Relaxed structures from a DFT study of Er on Si's site in Si3N4 (P31c)

They can include metastable forms and reference structures, such as a clean host or a free molecule. Learned potentials proposed many of the starting structures, and made any amorphous part.

A periodic cell (ErN48Si35, charge -5), relaxed in r2SCAN with forces of up to 0.16 eV/Å left:
84
Lattice="3.8763 -6.7139 5.6197 -7.7525 0 5.6197 -3.8763 -6.7139 -5.6197" pbc="T T T"
N -3.763 -6.78 -3.891
Si -5.084 -7.64 -3.091
N -2.489 -9.028 -2.69
N -2.585 -4.545 -2.605
N -6.347 -6.594 -2.474
N -8.811 -6.358 -1.289
N -1.037 -6.327 -1.286
N -1.118 -2.622 -1.246
N -3.969 -6.376 -1.07
Si -2.569 -5.489 -1.149
Si -4.24 -8.274 -1.05
Si -5.586 -5.949 -1.03
Er -1.634 -10.112 -0.238
Si -5.957 -9.482 -0.077
Si -7.969 -7.2 -0.014
Si -0.234 -7.244 -0.042
Si -5.221 -3.154 0.021
N -2.95 -8.532 0.129
Si -2.26 -2.789 0.092
N -2.618 -4.483 0.248
N -6.475 -6.448 0.358
N -1.09 -7.07 1.477
N -8.753 -7.009 1.529
N -5.014 -4.002 1.517
N -5.681 -9.023 1.642
Si -2.679 -7.774 1.56
Si -5.557 -7.288 1.583
Si -3.576 -4.975 1.614
Si 0.264 -11.773 1.704
Si -10.215 -7.927 1.688
N -3.971 -6.626 1.704
N -1.64 -2.381 1.659
N -1.151 -10.882 1.76
N 0.038 -4.678 2.221
N -3.897 -11.139 2.489
N -7.735 -4.448 2.488
Si 1.583 -3.937 2.549
Si -4.071 -12.83 2.802
Si -5.267 -10.146 2.839
Si -0.229 -6.305 2.757
Si -7.969 -6.143 2.803
Si -6.171 -3.797 2.763
Si -1.226 -3.664 2.807
Si -9.085 -3.411 2.809
Si -2.327 -10.478 2.853
N -6.523 -11.328 3.012
N -2.721 -8.78 2.995
N 1.322 -7.025 2.972
N -6.344 -6.68 3.043
N -2.629 -4.671 2.98
N -6.535 -2.119 2.993
N 2.341 -4.754 3.783
N -1.064 -6.462 4.294
Si 2.203 -6.314 4.319
N -5.509 -4.362 4.251
Si -6.506 -12.315 4.437
N -1.861 -10.948 4.446
N -4.999 -9.379 4.384
Si -3.575 -8.381 4.44
Si -5.505 -6.1 4.433
N -0.871 -3.364 4.421
N -3.89 -6.687 4.478
Si -2.537 -5.555 4.458
Si -7.387 -1.718 4.461
N -7.65 -8.835 5.191
N -3.755 -2.153 5.202
N 0.034 -8.884 5.362
Si -5.078 -3.217 5.487
Si -6.225 -9.608 5.601
Si -0.141 -7.161 5.613
N 1.406 -6.6 5.742
N -6.663 -11.296 5.823
N -2.621 -8.727 5.838
N -6.334 -6.645 5.836
N -2.668 -4.556 5.832
N -6.381 -2.093 5.767
N -5 -4.119 6.919
N -5.497 -9.061 7.091
Si -5.519 -7.326 7.197
N -1.017 -6.965 7.151
Si -3.572 -4.987 7.216
Si -2.551 -7.766 7.262
N -3.9 -6.7 7.278
N -3.868 -6.788 10.061

A periodic cell (ErN96Si71, charge -3), relaxed in r2SCAN with forces of up to 0.31 eV/Å left:
168
Lattice="0 13.4278 0 11.6288 6.7139 0 -3.8763 6.7139 -11.2395" pbc="T T T"
Si 3.673 12.907 -11.228
Si 1.596 17.187 -11.212
Si 2.53 23.651 -11.218
Si 5.478 24.008 -11.218
N 5.325 13.42 -11.055
N 4.809 18.31 -11.128
N -2.768 8.901 -11.049
N 1.257 11.373 -11.007
N -2.439 13.578 -10.953
N 1.148 15.523 -10.993
N -2.598 18.011 -11.016
N 1.408 20.17 -10.971
N 5.128 22.342 -10.976
N 2.729 9.403 -9.694
N -1.677 11.133 -9.721
N 2.859 13.151 -9.697
N -1.16 16.072 -9.698
N 2.146 17.837 -9.677
Si 5.102 19.074 -9.684
N -1.022 19.842 -9.705
N 6.696 19.861 -9.722
N 6.09 24.587 -9.691
Si 1.324 12.343 -9.578
Si -1.641 12.873 -9.594
Si 6.141 12.902 -9.597
N 7.782 13.429 -9.613
Si 0.291 15.133 -9.559
Si 8.048 15.141 -9.558
Si -2.551 19.023 -9.602
Si 2.238 19.58 -9.576
Si 4.19 21.899 -9.58
N -0.009 13.437 -9.549
N 6.601 15.952 -9.484
N 3.826 20.237 -9.5
N 0.019 8.967 -8.756
N 3.867 15.681 -8.704
N 7.733 22.392 -8.744
Si -2.33 16.333 -8.453
Si -0.224 7.28 -8.427
Si 1.578 9.631 -8.426
Si -1.335 10 -8.449
Si 3.671 13.988 -8.399
Si 2.522 16.716 -8.411
Si 7.507 20.695 -8.442
Si 6.403 23.454 -8.405
Si 5.45 16.329 -8.35
N -2.57 8.815 -8.219
N 1.209 11.314 -8.202
N -2.477 13.444 -8.204
N 5.308 13.467 -8.217
N 1.236 15.555 -8.19
N -2.682 18.017 -8.215
N 5.059 18.041 -8.246
N 1.407 20.167 -8.184
N 5.119 22.307 -8.192
N -1.02 7.029 -6.892
N 2.179 9.041 -6.897
N -1.16 10.82 -6.917
N 6.6 10.824 -6.866
N 2.835 13.712 -6.893
N -1.689 15.745 -6.95
N 2.726 17.54 -6.883
N 6.713 20.46 -6.902
Si 2.252 7.306 -6.783
Si 0.309 11.74 -6.779
Si 8.058 11.762 -6.776
N -0.011 13.44 -6.769
N 7.751 13.451 -6.808
Si -1.643 14.016 -6.796
Si 1.331 14.545 -6.779
Si 9.069 14.552 -6.787
N 6.006 15.745 -6.806
Si 4.201 18.463 -6.808
N 3.881 20.165 -6.763
Si 5.189 21.296 -6.783
Si 6.084 13.99 -6.708
N 0.034 17.918 -5.988
N 3.855 11.2 -5.931
N 7.747 17.893 -5.929
Si -1.326 16.893 -5.71
Si -0.194 6.17 -5.633
Si 2.525 10.172 -5.62
Si 5.434 10.602 -5.578
Si 3.727 12.907 -5.592
Si 6.388 16.858 -5.578
Si 1.586 17.248 -5.618
Si 9.325 17.234 -5.644
Si 7.512 19.581 -5.636
N 1.436 6.708 -5.396
N 5.073 8.873 -5.405
N 1.229 11.313 -5.394
N 9.046 11.34 -5.437
N 5.309 13.371 -5.386
N 1.234 15.562 -5.4
N 8.963 15.563 -5.406
N 5.112 18.033 -5.408
N 9.158 20.113 -5.419
N -1.16 16.024 -4.245
N -0.948 6.396 -4.085
N 2.719 9.328 -4.102
N 2.844 13.127 -4.077
N 2.163 17.834 -4.074
N 10.005 17.79 -4.147
N 6.69 19.816 -4.117
Si 2.235 6.139 -3.964
N 3.856 6.705 -3.986
Si 4.184 8.4 -3.998
N 6.024 11.017 -4.016
Si 1.322 12.318 -3.977
Si 9.165 12.278 -3.964
N -0.024 13.422 -3.972
N 7.874 13.418 -3.98
Si 0.293 15.129 -3.993
Si 8.077 15.11 -3.967
N 6.618 16.066 -4.044
Si 5.169 19.02 -3.993
Si 9.986 19.509 -4.019
Si 6.499 12.533 -3.288
N 7.735 8.85 -3.238
N 3.876 15.678 -3.157
N 0.026 8.964 -3.14
Si 9.308 9.524 -2.979
Si 7.526 7.182 -2.829
Si -0.203 7.285 -2.799
Si 1.595 9.605 -2.822
Si 6.394 9.852 -2.792
Si 3.684 13.986 -2.826
Si 5.439 16.33 -2.808
Si 2.524 16.688 -2.813
Si 10.302 16.709 -2.826
N 1.442 6.764 -2.573
N 5.093 8.734 -2.596
N 9.1 11.207 -2.607
N 1.237 11.285 -2.6
N 1.239 15.538 -2.612
N 9.011 15.601 -2.595
N 5.08 18.023 -2.604
N 9.079 19.878 -2.62
N 5.3 13.523 -2.503
N 10.023 8.715 -1.712
Si 7.805 11.844 -1.43
N 2.772 4.041 -1.273
N 6.725 7.014 -1.273
Si 10.001 7.123 -1.305
N 2.222 9.053 -1.29
N 2.846 13.765 -1.27
N 10.611 13.835 -1.274
N 10.499 17.518 -1.276
Si 4.196 5.005 -1.169
N 6.635 10.477 -1.193
Si 0.359 11.691 -1.167
N 0.029 13.36 -1.176
Si 1.286 14.556 -1.174
N 5.985 15.846 -1.23
N 3.864 6.695 -1.144
Si 2.257 7.323 -1.144
Si 5.183 7.809 -1.148
N 7.714 13.652 -1.108
Si 6.096 14.134 -1.09
Si 9.071 14.634 -1.146
N 0.185 4.703 -0.465
N 3.915 11.199 -0.306
N 7.775 17.937 -0.292
Er 10.166 10.131 -0.174
Si 1.566 3.874 -0.029
Si 2.569 10.162 -0.001
Si 3.668 12.892 -0.005
Si 11.434 12.976 -0.006

A periodic cell (ErN96Si71, charge -2, atomic moments summing to 0.5 μB), relaxed in r2SCAN with forces of up to 0.14 eV/Å left:
168
Lattice="0 13.4278 0 11.6288 6.7139 0 -3.8763 6.7139 -11.2395" pbc="T T T"
Si 2.518 23.587 -11.229
N -2.72 8.9 -11.036
N 1.253 11.33 -11.009
N 5.276 13.376 -11.019
N -2.435 13.567 -10.951
N 1.209 15.571 -11.023
N -2.616 17.99 -11.027
N 4.936 18.128 -10.987
N 1.423 20.122 -11.019
N 5.065 22.28 -11.021
N 2.719 9.36 -9.695
N -1.651 11.137 -9.712
N 2.849 13.131 -9.704
N -1.143 16.06 -9.72
N 2.159 17.834 -9.696
N -1.027 19.827 -9.71
N 6.72 19.829 -9.708
N 6.052 24.535 -9.711
Si 1.321 12.32 -9.586
Si -1.626 12.876 -9.589
Si 6.114 12.854 -9.6
N 0.01 13.443 -9.577
N 7.761 13.372 -9.589
Si 0.323 15.141 -9.593
Si 8.025 15.085 -9.582
Si -2.557 18.998 -9.615
Si 5.158 19.027 -9.603
Si 2.242 19.571 -9.587
Si 4.18 21.859 -9.587
N 3.851 20.183 -9.544
N 6.682 16.008 -9.305
N 0.021 8.956 -8.758
N 7.74 22.369 -8.755
N 3.877 15.678 -8.704
Si -1.342 9.98 -8.454
Si -2.316 16.306 -8.469
Si -0.237 7.274 -8.43
Si 1.574 9.617 -8.428
Si 3.661 13.986 -8.424
Si 2.528 16.712 -8.42
Si 7.523 20.676 -8.434
Si 6.397 23.414 -8.439
Si 5.445 16.341 -8.302
N -2.544 8.76 -8.243
N 1.208 11.302 -8.203
N -2.463 13.437 -8.194
N 5.287 13.427 -8.191
N 1.246 15.55 -8.204
N -2.667 17.99 -8.224
N 5.056 18.04 -8.176
N 1.407 20.165 -8.202
N 5.117 22.266 -8.203
N -1.689 15.739 -6.954
N -1.023 7.017 -6.886
N 2.176 9.034 -6.896
N -1.169 10.799 -6.911
N 6.588 10.808 -6.905
N 2.839 13.727 -6.894
N 2.709 17.533 -6.883
N 6.718 20.447 -6.896
Si 2.234 7.3 -6.782
Si 0.298 11.728 -6.787
Si 8.053 11.741 -6.817
N -0.01 13.431 -6.778
N 7.737 13.441 -6.798
Si -1.642 14.007 -6.778
Si 6.099 14.011 -6.769
Si 9.073 14.544 -6.801
Si 1.313 14.552 -6.781
Si 4.175 18.458 -6.765
N 3.863 20.159 -6.755
Si 5.189 21.266 -6.785
N 5.928 15.728 -6.738
N 0.02 17.928 -5.992
N 3.864 11.186 -5.935
N 7.732 17.887 -5.917
Si -1.339 16.905 -5.73
Si -0.214 6.168 -5.618
Si 2.512 10.159 -5.623
Si 5.441 10.541 -5.627
Si 3.641 12.872 -5.614
Si 6.37 16.869 -5.558
Si 1.566 17.246 -5.618
Si 9.315 17.234 -5.634
Si 7.517 19.581 -5.617
N 1.42 6.707 -5.385
N 5.081 8.853 -5.403
N 1.235 11.32 -5.404
N 9.006 11.338 -5.448
N 5.288 13.371 -5.391
N 1.209 15.561 -5.398
N 8.945 15.551 -5.412
N 5.098 18.037 -5.374
N 9.162 20.107 -5.397
N -1.177 16.074 -4.255
N -1.022 6.39 -4.08
N 2.712 9.321 -4.108
N 6.051 11.106 -4.093
N 2.83 13.121 -4.083
N 2.167 17.829 -4.081
N 9.973 17.787 -4.121
N 6.702 19.828 -4.098
Si 2.237 6.135 -3.961
N 3.865 6.712 -3.96
Si 4.183 8.409 -3.983
Si 1.29 12.313 -3.973
Si 9.065 12.296 -3.992
Si 6.113 12.837 -3.97
N -0.037 13.428 -3.974
N 7.745 13.421 -3.993
Si 0.26 15.141 -3.98
Si 8.062 15.122 -3.977
N 6.604 16.059 -4.036
Si 5.185 19.026 -3.966
Si 9.964 19.52 -3.957
N 7.681 8.897 -3.243
N 3.881 15.668 -3.151
N 0.006 8.932 -3.14
Si 9.254 9.565 -3.024
Si 7.548 7.206 -2.808
Si -0.223 7.252 -2.796
Si 1.576 9.585 -2.831
Si 6.383 9.957 -2.834
Si 3.641 13.988 -2.812
Si 5.442 16.325 -2.789
Si 2.523 16.689 -2.814
Si 10.286 16.681 -2.823
N 1.429 6.743 -2.573
N 5.086 8.828 -2.588
N 1.215 11.262 -2.614
N 8.914 11.255 -2.634
N 5.283 13.449 -2.592
N 1.244 15.532 -2.613
N 9.001 15.536 -2.602
N 5.106 18.015 -2.582
N 9.099 19.935 -2.555
N 9.996 8.783 -1.802
N 2.793 4.046 -1.284
N 6.714 7.026 -1.276
N 2.214 9.037 -1.304
N 6.571 10.791 -1.311
N 2.851 13.763 -1.268
N 10.599 13.775 -1.266
N 6.027 15.746 -1.254
N 10.484 17.48 -1.28
Si 4.208 5.013 -1.165
N 3.878 6.711 -1.153
Si 10.051 7.258 -1.165
Si 5.189 7.839 -1.168
Si 0.335 11.68 -1.177
Si 8.036 11.735 -1.176
N 0.05 13.348 -1.2
N 7.729 13.454 -1.217
Si 6.109 14.015 -1.17
Si 1.284 14.549 -1.164
Si 9.057 14.554 -1.168
Si 2.254 7.31 -1.147
N 0.227 4.678 -0.479
N 3.885 11.201 -0.327
N 7.741 17.892 -0.323
Er 10.351 9.934 -0.103
Si 1.612 3.867 -0.019
Si 7.526 6.154 -0.006
Si 2.549 10.15 -0.019
Si 5.455 10.545 -0.007
Si 3.656 12.887 -0.004
Si 11.452 12.93 0
Si 9.319 17.252 -0.008

A periodic cell (ErN48Si35, charge -3), relaxed in r2SCAN with forces of up to 0.27 eV/Å left:
84
Lattice="3.8763 -6.7139 5.6197 -7.7525 0 5.6197 -3.8763 -6.7139 -5.6197" pbc="T T T"
N -3.83 -6.772 -3.948
N -2.541 -8.994 -2.618
N -6.348 -6.685 -2.568
N -2.585 -4.597 -2.593
N -5.013 -9.459 -1.253
N -8.821 -6.402 -1.276
N -0.994 -6.356 -1.274
N -1.12 -2.666 -1.264
N -3.955 -6.566 -1.184
Si -2.549 -5.586 -1.168
N -5.651 -4.306 -1.211
Si -5.585 -6.016 -1.134
Si -4.152 -8.16 -0.485
Er -1.398 -10.044 -0.25
Si -6.171 -9.603 0.041
Si -7.994 -7.208 0.022
Si -0.151 -7.188 -0.009
Si -5.211 -3.228 0.025
Si -2.269 -2.895 0.023
N -2.638 -4.568 0.23
N -6.484 -6.462 0.275
N -2.797 -8.629 0.35
Si -5.424 -7.377 1.402
N -0.997 -7.019 1.523
N -4.982 -4.038 1.534
N -8.79 -7.019 1.552
N -1.649 -2.318 1.553
Si 0.299 -11.766 1.698
N -1.156 -10.943 1.736
N -5.787 -9.104 1.683
Si -10.272 -7.936 1.721
Si -2.541 -7.751 1.721
Si -3.53 -4.975 1.671
Si -1.594 -0.573 1.676
N -3.851 -6.624 1.781
N 0.012 -4.565 2.371
N -3.882 -11.165 2.506
N -7.715 -4.489 2.485
Si 1.588 -3.897 2.625
Si -4.105 -12.849 2.83
Si -2.306 -10.496 2.848
Si -7.908 -6.196 2.798
Si -0.186 -6.225 2.801
Si -6.15 -3.843 2.777
Si -9.063 -3.466 2.805
Si -1.245 -3.467 2.819
Si -5.266 -10.187 2.862
N -6.509 -11.382 3.037
N 1.337 -7.01 3.023
N -6.265 -6.701 2.975
N -2.58 -4.582 3.039
N -6.514 -2.158 3.028
N -2.613 -8.801 3.085
N 2.287 -4.77 3.875
Si 2.249 -6.339 4.336
N -5.493 -4.391 4.277
N -4.939 -9.418 4.388
N -0.992 -6.395 4.353
Si -5.47 -6.138 4.4
Si -6.495 -12.345 4.463
Si -3.534 -8.415 4.48
N -3.841 -6.718 4.497
Si -2.532 -5.578 4.453
Si -7.391 -1.768 4.472
N -7.503 -8.75 5.172
N 0.035 -8.938 5.329
N -3.83 -2.175 5.266
Si -5.15 -3.254 5.541
Si -6.14 -9.603 5.615
Si -0.195 -7.253 5.637
N -6.654 -11.279 5.818
N 1.457 -6.749 5.836
N -2.646 -4.595 5.844
N -6.452 -2.151 5.824
N -2.595 -8.782 5.871
N -6.271 -6.595 5.872
N -4.988 -4.125 6.996
N -5.473 -9.07 7.124
Si -5.498 -7.333 7.229
N -1.013 -7.003 7.167
Si -2.544 -7.822 7.294
N -3.875 -6.73 7.307
Si -3.568 -5.025 7.255
N -3.86 -6.823 10.093

A periodic cell (ErN96Si71, charge -3), relaxed in r2SCAN with forces of up to 0.18 eV/Å left:
168
Lattice="0 13.4278 0 11.6288 6.7139 0 -3.8763 6.7139 -11.2395" pbc="T T T"
Si 1.546 17.255 -11.203
Si 7.567 19.688 -11.233
N -2.808 8.897 -11.069
N 5.295 13.403 -11.062
N 1.252 11.353 -11.021
N -2.432 13.584 -10.954
N 1.152 15.554 -11.028
N -2.63 17.996 -11.022
N 1.249 20.4 -10.992
N 5.075 22.295 -11.014
N 4.962 18.256 -10.893
Si 2.314 19.472 -9.859
N 2.724 9.393 -9.712
N -1.674 11.127 -9.722
N 2.849 13.138 -9.706
N -1.143 16.078 -9.715
N -1.075 19.855 -9.719
N 6.765 19.869 -9.679
N 6.063 24.557 -9.716
Si 1.317 12.319 -9.588
Si -1.632 12.871 -9.599
Si 6.114 12.873 -9.619
N -0.001 13.429 -9.575
N 7.746 13.419 -9.614
Si 0.305 15.131 -9.584
Si 8.013 15.137 -9.571
N 1.942 17.743 -9.565
Si -2.577 19.019 -9.614
Si 4.179 21.883 -9.574
N 6.566 15.955 -9.525
Si 5.208 19.105 -9.498
N 3.888 20.23 -9.448
N 0.002 8.947 -8.759
N 3.846 15.687 -8.689
N 7.748 22.399 -8.745
Si -0.176 7.237 -8.467
Si -1.345 9.977 -8.458
Si -2.309 16.333 -8.468
Si 1.568 9.593 -8.445
Si 3.651 13.992 -8.419
Si 5.434 16.333 -8.371
Si 2.461 16.683 -8.367
Si 7.55 20.715 -8.417
Si 6.402 23.441 -8.425
N 1.453 20.139 -8.292
N -2.606 8.815 -8.229
N 1.203 11.288 -8.214
N -2.451 13.444 -8.199
N 5.284 13.438 -8.212
N 1.232 15.472 -8.18
N -2.683 18.011 -8.229
N 5.12 22.305 -8.19
N 5.112 18.032 -8.138
N -1.683 15.737 -6.963
N -1.012 7.01 -6.92
Si 2.236 7.253 -6.859
N 2.189 9.011 -6.92
N -1.172 10.79 -6.918
N 6.593 10.822 -6.889
N 2.853 13.697 -6.888
N 6.724 20.461 -6.9
Si 0.301 11.701 -6.79
Si 8.068 11.739 -6.795
N -0.008 13.4 -6.758
N 7.745 13.434 -6.807
Si -1.629 14.009 -6.788
Si 6.11 13.998 -6.779
Si 1.321 14.508 -6.763
Si 9.084 14.531 -6.814
N 5.988 15.721 -6.818
N 2.718 17.503 -6.848
Si 4.177 18.435 -6.76
Si 5.183 21.272 -6.791
N 3.88 20.138 -6.743
N 0.015 17.902 -5.967
N 3.88 11.169 -5.923
N 7.734 17.877 -5.931
Si -1.346 16.88 -5.709
Si -0.225 6.16 -5.627
Si 2.526 10.128 -5.639
Si 5.461 10.535 -5.599
Si 3.664 12.851 -5.611
Si 6.375 16.849 -5.591
Si 1.563 17.232 -5.601
Si 9.311 17.207 -5.649
Si 7.512 19.571 -5.638
N 1.42 6.692 -5.425
N 5.089 8.847 -5.401
N 1.244 11.288 -5.412
N 9.024 11.33 -5.449
N 5.309 13.363 -5.389
N 1.236 15.534 -5.394
N 8.944 15.528 -5.42
N 5.091 17.999 -5.372
N 9.16 20.091 -5.424
N -1.182 15.958 -4.286
N 9.986 17.759 -4.15
N -1.023 6.406 -4.091
N 2.717 9.316 -4.107
N 6.069 11.094 -4.06
N 2.827 13.108 -4.097
N 6.593 16.028 -4.07
N 2.152 17.834 -4.069
N 6.678 19.807 -4.127
Si 2.221 6.149 -3.982
N 3.853 6.713 -3.974
Si 4.195 8.407 -3.982
Si 1.299 12.283 -3.985
N -0.033 13.389 -3.971
N 7.77 13.382 -3.967
Si 0.268 15.102 -4.006
Si 8.064 15.085 -3.981
Si 5.159 19.019 -3.989
Si 9.969 19.483 -4.017
Si 9.096 12.208 -3.912
Si 6.136 12.827 -3.94
N 7.716 8.844 -3.268
N 3.855 15.669 -3.167
N 0.009 8.935 -3.136
Si 9.294 9.52 -3.015
Si 7.508 7.185 -2.844
Si -0.236 7.251 -2.801
Si 1.581 9.581 -2.83
Si 6.464 9.94 -2.806
Si 3.615 13.987 -2.823
Si 5.421 16.343 -2.832
Si 2.503 16.689 -2.815
Si 10.281 16.671 -2.833
N 1.425 6.759 -2.581
N 5.122 8.811 -2.605
N 9.074 11.141 -2.643
N 1.217 11.261 -2.609
N 5.259 13.47 -2.592
N 1.213 15.537 -2.628
N 8.989 15.546 -2.609
N 5.073 18.025 -2.605
N 9.044 19.841 -2.629
N 10.007 8.666 -1.765
N 2.776 4.027 -1.273
N 6.71 7.018 -1.287
Si 9.967 7.094 -1.32
N 2.223 9.052 -1.3
N 6.583 10.672 -1.255
N 2.773 13.756 -1.306
N 10.587 13.802 -1.261
N 6.005 15.835 -1.293
N 10.476 17.485 -1.292
Si 4.192 5.011 -1.174
N 3.868 6.707 -1.167
Si 2.254 7.322 -1.155
Si 5.18 7.842 -1.175
Si 0.333 11.667 -1.175
N -0.006 13.333 -1.18
N 7.641 13.562 -1.198
Si 6.021 14.121 -1.157
Si 1.227 14.55 -1.195
Si 9.027 14.558 -1.171
N 0.218 4.716 -0.471
Si 7.46 11.976 -0.48
Er 10.214 10.119 -0.284
N 3.876 11.256 -0.33
N 7.755 17.918 -0.316
Si 1.576 3.865 -0.026
Si 7.524 6.174 -0.007
Si 2.564 10.178 -0.015
Si 3.613 12.954 -0.009
Si 6.395 16.905 -0.003
Si 9.324 17.251 -0.006

A periodic cell (ErN48Si35, charge -2, net moment 1 μB), relaxed in HSE06:
84
Lattice="3.8763 -6.7139 5.6197 -7.7525 0 5.6197 -3.8763 -6.7139 -5.6197" pbc="T T T"
N -3.868 -6.772 -3.974
N -2.701 -8.897 -2.615
N -6.349 -6.703 -2.563
N -2.533 -4.665 -2.617
N -5.051 -9.341 -1.309
N -8.78 -6.367 -1.253
N -1.149 -2.66 -1.272
Si -3.597 -8.388 -1.178
N -3.902 -6.666 -1.207
N -1.018 -6.379 -1.249
Si -2.553 -5.586 -1.166
Si -5.53 -6.11 -1.145
N -5.723 -4.395 -1.116
Er -1.283 -10.212 -0.097
Si -6.171 -9.585 -0.006
Si -7.97 -7.245 0.005
Si -0.171 -7.215 0.019
Si -2.319 -2.884 -0.004
Si -5.255 -3.253 0.051
N -6.327 -6.746 0.245
N -2.69 -4.569 0.22
N -2.831 -8.718 0.251
N -8.773 -7.039 1.545
N -1.049 -7.03 1.529
N -1.706 -2.316 1.529
N -5.596 -9.02 1.55
Si -10.307 -7.865 1.637
Si -2.597 -7.82 1.632
N -5.017 -4.061 1.558
Si 0.283 -11.775 1.674
Si -5.514 -7.285 1.676
N -3.906 -6.671 1.703
Si -3.569 -4.998 1.657
Si -1.643 -0.572 1.652
N -1.064 -10.861 1.948
N -0.063 -4.529 2.396
N -3.862 -11.173 2.503
N -7.727 -4.489 2.476
Si 1.51 -3.867 2.603
Si -4.099 -12.851 2.826
Si -5.212 -10.151 2.816
Si -7.985 -6.162 2.833
Si -0.213 -6.228 2.821
Si -6.177 -3.829 2.793
Si -9.078 -3.458 2.794
Si -1.358 -3.459 2.788
Si -2.308 -10.509 2.936
N -6.493 -11.31 3.023
N -2.647 -4.589 3.043
N -6.541 -2.153 3.02
N -2.674 -8.808 3.056
N 1.338 -6.925 3.092
N -6.335 -6.681 3.064
N 2.258 -4.657 3.816
N -4.96 -9.365 4.349
N -5.543 -4.382 4.298
N -1.043 -6.398 4.359
Si -7.43 -1.736 4.447
Si -6.47 -12.302 4.462
Si -3.549 -8.386 4.468
N -3.883 -6.691 4.492
Si 2.287 -6.177 4.464
Si -5.509 -6.107 4.489
Si -2.564 -5.573 4.467
N -7.515 -8.753 5.171
N -3.848 -2.197 5.244
N -0.025 -8.963 5.314
Si -5.183 -3.234 5.527
Si -6.129 -9.566 5.613
Si -0.243 -7.276 5.631
N -6.603 -11.245 5.831
N -2.663 -4.555 5.847
N -6.479 -2.126 5.817
N -2.622 -8.771 5.866
N 1.388 -6.773 5.852
N -6.313 -6.576 5.929
N -5.021 -4.037 7.012
N -5.484 -9.033 7.139
N -1.039 -7 7.174
Si -2.578 -7.797 7.293
Si -5.527 -7.295 7.305
N -3.897 -6.683 7.299
Si -3.596 -4.977 7.276
N -3.834 -6.786 10.049

A periodic cell (ErN48Si35, charge -3), relaxed in HSE06:
84
Lattice="3.8763 -6.7139 5.6197 -7.7525 0 5.6197 -3.8763 -6.7139 -5.6197" pbc="T T T"
N -3.736 -6.742 -3.983
Si -5.106 -7.586 -3.257
N -2.554 -8.939 -2.622
N -2.547 -4.562 -2.604
N -6.336 -6.622 -2.491
Si -3.82 -8.287 -1.434
N -8.786 -6.372 -1.275
N -1.022 -6.324 -1.282
N -1.13 -2.613 -1.263
N -3.91 -6.462 -1.118
Si -5.533 -5.985 -1.086
Si -2.542 -5.489 -1.144
N -5.737 -4.284 -1.148
Er -1.489 -10.097 -0.143
Si -6.15 -9.675 0.008
Si -7.944 -7.252 -0.03
Si -0.211 -7.203 -0.024
Si -5.235 -3.175 0.033
Si -2.297 -2.788 0.045
N -2.944 -8.56 0.084
N -2.642 -4.489 0.246
N -6.335 -6.697 0.254
Si -2.674 -7.788 1.527
N -8.707 -7.029 1.521
N -1.096 -7.03 1.478
N -5.02 -4.021 1.53
N -5.621 -9.023 1.551
Si -10.208 -7.877 1.643
Si -3.578 -4.975 1.626
N -1.697 -2.369 1.604
Si 0.316 -11.754 1.7
Si -5.535 -7.283 1.66
N -3.952 -6.636 1.705
N -1.113 -10.907 1.824
N -0.026 -4.582 2.384
N -3.88 -11.165 2.474
N -7.724 -4.453 2.468
Si 1.546 -3.912 2.638
Si -4.069 -12.85 2.799
Si -5.23 -10.156 2.804
Si -0.254 -6.264 2.783
Si -7.974 -6.131 2.81
Si -6.17 -3.798 2.776
Si -1.349 -3.566 2.819
Si -9.064 -3.405 2.797
Si -2.322 -10.503 2.875
N -6.508 -11.316 3.012
N -2.718 -8.802 2.968
N 1.305 -6.97 2.983
N -6.346 -6.675 3.05
N -2.665 -4.653 3.028
N -6.539 -2.124 3.006
N 2.303 -4.723 3.868
N -4.991 -9.373 4.337
N -1.069 -6.435 4.325
N -5.535 -4.375 4.276
Si -6.484 -12.308 4.446
Si -3.562 -8.401 4.425
Si 2.198 -6.316 4.353
N -1.108 -2.94 4.414
N -3.908 -6.714 4.476
Si -5.514 -6.102 4.455
Si -2.575 -5.615 4.456
Si -7.406 -1.709 4.456
N -7.587 -8.772 5.174
N -3.809 -2.218 5.246
N -0.001 -8.902 5.326
Si -5.158 -3.248 5.524
Si -6.184 -9.58 5.585
Si -0.154 -7.193 5.628
N -6.653 -11.257 5.809
N -2.634 -8.744 5.837
N 1.42 -6.682 5.776
N -6.425 -2.107 5.795
N -6.334 -6.596 5.87
N -2.71 -4.621 5.855
N -5.035 -4.085 7.002
N -5.491 -9.045 7.09
Si -5.534 -7.315 7.221
N -1.027 -6.983 7.158
Si -2.562 -7.78 7.265
N -3.913 -6.706 7.292
Si -3.616 -5.009 7.278
N -3.861 -6.769 10.05
